Formula & Space group & Functional & Remark & Volume [Å³/atom] & measured \\
\hline
layered perovskite strontium orthotitanate & - & SevenNet-0 (machine-learned potential) & - & 14.0 & volume = 13.58 Å³/atom (diffraction) \\
Mg3La4Y & P4/mmm & r2SCAN & - & 32.6 & - \\
orthorhombic Cu$_2$CdTiSe$_2$Te$_2$ & Fmm2, no. 42 & r2SCAN & - & 26.0 & - \\
orthorhombic strontium arsenide SrAs & Immm, no. 71 & r2SCAN & - & 32.8 & - \\
Ta8Co3NiAl12 & R-3m & MACE-MPA-0 (machine-learned potential) & - & 14.8 & - \\
monoclinic yttrium scandium indium nitride Y$_3$Sc$_2$InN$_6$ & C2/m, no. 12 & PBEsol & - & 13.0 & - \\
cubic zirconium manganese iridium silicide ZrMnIrSi & F$\bar{4}$3m, no. 216 & r2SCAN & - & 14.3 & - \\
orthorhombic intermetallic Ir$_6$Rh$_6$Ti$_3$Al & Fmm2, no. 42 & PET-OMAD-S (machine-learned potential) & - & 13.8 & - \\
tetragonal hafnium tin germanide Hf$_4$SnGe & P4/mcc, no. 124 & SevenNet-0 (machine-learned potential) & - & 21.1 & - \\
orthorhombic HfTi$_2$Fe$_3$Ir$_3$Ga$_3$ & Imm2, no. 44 & MACE-MPA-0 (machine-learned potential) & - & 14.1 & - \\
hexagonal ruthenium germanide Ru$_3$Ge & P6$_3$/mmc, no. 194 & rev-vdW-DF2 & - & 14.1 & - \\
monoclinic AgSnSi$_2$Te$_4$ & P2/m, no. 10 & SevenNet-l3i5 (machine-learned potential) & - & 26.7 & - \\
orthorhombic RuPdGeSi & Pmn2$_1$, no. 31 & PBEsol & - & 14.4 & - \\
monoclinic tellurium & C2, no. 5 & HSE06+D3(BJ) & - & 31.4 & Te (P3221): volume = 33.77 Å³/atom (diffraction) \\
orthorhombic Rh$_5$Ge$_2$Si & Pbam, no. 55 & PBEsol & - & 13.5 & - \\
orthorhombic Ge$_5$Si$_3$C$_2$ & Imm2, no. 44 & SevenNet-0 (machine-learned potential) & doubtful: it relaxed to a cell whose proportions differ from the given one's by over 8% & 16.7 & - \\
orthorhombic tungsten arsenide WAs & Pnma, no. 62 & PBEsol & - & 16.0 & - \\
TiPd8 & I4/mmm & PBEsol & - & 14.5 & - \\
monoclinic BiSbO$_3$ & P2$_1$, no. 4 & SevenNet-0 (machine-learned potential) & - & 17.2 & - \\
BaPbMgN6Ge6O6 & R3 & PBEsol & - & 15.1 & - \\
orthorhombic intermetallic Zr$_3$Co$_3$Zn$_2$Hg & Amm2, no. 38 & HSE06 & doubtful: the cell isn't fully relaxed & 17.0 & - \\
orthorhombic intermetallic RuNi$_2$Cu$_2$Al$_5$ & Amm2, no. 38 & SevenNet-l3i5 (machine-learned potential) & - & 12.8 & - \\
rhombohedral intermetallic MgSc$_4$PtCu$_2$ & R$\bar{3}$m, no. 166 & PBEsol & - & 18.0 & - \\
tetragonal titanium niobium vanadium silicide Ti$_4$NbVSi$_4$ & P4/m, no. 83 & r2SCAN & - & 14.9 & - \\